YAG (Y3Al5O12) [Ia-3d]
functional: BLYP
E_f: -3.46 eV/atom
experiment: formation enthalpy = -7177 kJ/mol (298 K, calorimetry)